First-principles data

As measured, bulk MgSe (zinc blende, F-43m) has a band gap of 4.05 eV (300 K). Within r2SCAN+D3(BJ), the (110) surface of rock-salt MgSe (Fm-3m) (9.7 Å film) is found to have a computed Eg of 1.38 eV.
Within PBE, a neutral Ta vacancy (site 2 of 3) in ZrTa5C6 (P-3m1) (36-atom cell) is found to have a DOS within ~0.4 eV of EF of 0.273 states/eV per atom.
Within MACE-MPA-0 (machine-learned potential), the (0001) surface of GaInO3 (R-3) (9.4 Å film) is found to have a surface energy σ of 1.16 J m⁻².
Within r2SCAN+rVV10, an ultrathin sheet of monoclinic ordered W0.5Mo0.5SSe (Pm, #6) (2 layers) (remark: doubtful) is found to have an E_vac − E_VBM of 5.98 eV.
Within r2SCAN+rVV10, the neutral Ga self-interstitial in monoclinic NiGa2S4 (C2/m, #12) (28-atom cell) (remark: doubtful: the moment doesn't fit the electron count, so bands are partly filled on this k-mesh) is found to have a total magnetic moment per cell of 1.96 Bohr magnetons and a maximum site-projected spin moment of 1.199 Bohr magnetons.
Within MACE-MPA-0 (machine-learned potential), triclinic H4NiPdS2O10 (P-1, #2) is found to have a G_VRH of 19.44 GPa, a Young's modulus E in the Hill approximation of 49.03 GPa, a highest Γ-point phonon frequency of the simulation cell of 3519 cm⁻¹, a Hill-averaged Poisson ratio of 0.261, a polycrystalline longitudinal sound velocity of 4.297 km/s and a vt (polycrystal) of 2.443 km/s.
In experiments on ZnSe0.5Te0.5 (alloy, F-43m), the band gap is 2.3 eV. Within PBE, monoclinic ordered ZnSe0.5Te0.5 (P2, #3) is found to have a computed max. energy gap near EF of 0.567 eV and a computed ε(lowest unoccupied) − ε(highest occupied) of 0.567 eV.
In experiments on BN (R3m), the optical gap is 6.15 eV (film, 1 layer, 4 K, deep-UV reflectance contrast). Within LDA, a sheet of r-BN (R3m) (4 layers) is found to have a computed Eg of 3.88 eV.
Neutral antisite S on the Se sublattice in trigonal Pb3S2Se (P-3m1, #164) (36-atom cell) was studied in PBEsol, where its mean outward relaxation of the nearest neighbours around the defect equals -0.061 Å and its maximum displacement of a host atom from its unrelaxed position equals 0.061 Å.
The (11-20) surface plane of trigonal ordered Ga0.5Al0.5N (P3m1, #156) (7.9 Å film) was studied in LDA (remark: doubtful: it includes the strain energy of another functional's geometry), where its surface energy σ equals 2.21 J m⁻².
Within r2SCAN+D3(BJ), monoclinic BiSbSeTe2 (Pm, #6) is found to have a volume of 32.1 A^3/atom.
monoclinic ZrSn2GeSi2N8 (Pm, #6) was studied in LDA (remark: doubtful: it includes the strain energy of another functional's geometry), where its E_f equals -0.68 eV atom⁻¹.
Within MACE-MPA-0 (machine-learned potential), orthorhombic ordered Mg0.5Zn0.5O (Pmmn, #59) is found to have a volume of 9.9 A^3/atom.
A neutral Se-on-Mo antisite in TaMoS2Se2 (P-6m2) (24-atom cell) was studied in PBE+D3(BJ), where its DOS within ~0.4 eV of EF equals 0.519 states/eV per atom.
Within PBEsol, orthorhombic YSc2N3 (Immm, #71) (remark: without LO-TO splitting) is found to have a top zone-centre optical mode of 549 cm⁻¹.
Within TPSS, Al incorporated on the Ge sublattice (next to 1 Ge and 3 Si) in trigonal ordered Sn0.125Ge0.25Si0.625 (P3m1, #156) (1 in 8) (remark: doubtful: it includes the strain energy of another functional's geometry) is found to have a substitution energy E_sub of 0.06 eV.
Within r²SCAN, W2MoGeSi5 (Cm) is found to have a unit-cell parameter a of 7.870 Å, a length of lattice vector b of 4.565 Å, a lattice parameter c of 7.898 Å, a crystal density of 9.133 g/cm³, a mean nearest-neighbour (NN) spacing of 2.587 Å and a β angle of the conventional unit cell of 119.9 deg.
Within MACE-MPA-0 (machine-learned potential), rhombohedral ordered AlP0.25As0.25Sb0.5 (R3m, #160) is found to have a K0 of 66 GPa.
Within LDA, an ultrathin sheet of monoclinic Sc2Bi2As3I3 (C2/m, #12) (2 layers) is found to have an electron work function of 5.25 eV.
A neutral Ge monovacancy (site 1 of 3) in monoclinic ordered Ge1.5Si1.5N4 (Pm, #6) (28-atom cell) was studied in PBEsol, where its mean outward relaxation of the nearest neighbours around the defect equals 0.085 Å and its maximum displacement of a host atom from its unrelaxed position equals 0.138 Å.
Within PBEsol, the (010) surface plane of monoclinic ordered PtGe0.5Si0.5 (P21/m, #11) (5.5 Å film) is found to have a DOS within ~0.2 eV of EF of 0.472 states/eV per atom.
Within HSE06, the (11-20) surface plane of trigonal ordered Al0.5In0.5CuO2 (P-3m1, #164) (6.2 Å film) is found to have a computed minimum direct band gap of 1.692 eV.
Within PW91, In2B2AsP3 (Pm) is found to have a computed ε(lowest unoccupied) − ε(highest occupied) of 0.000 eV.
A sheet of MgAl2H8 (P-3m1) (1 layer) was studied in PBE+D3(BJ), where its E_f equals 0.04 eV atom⁻¹.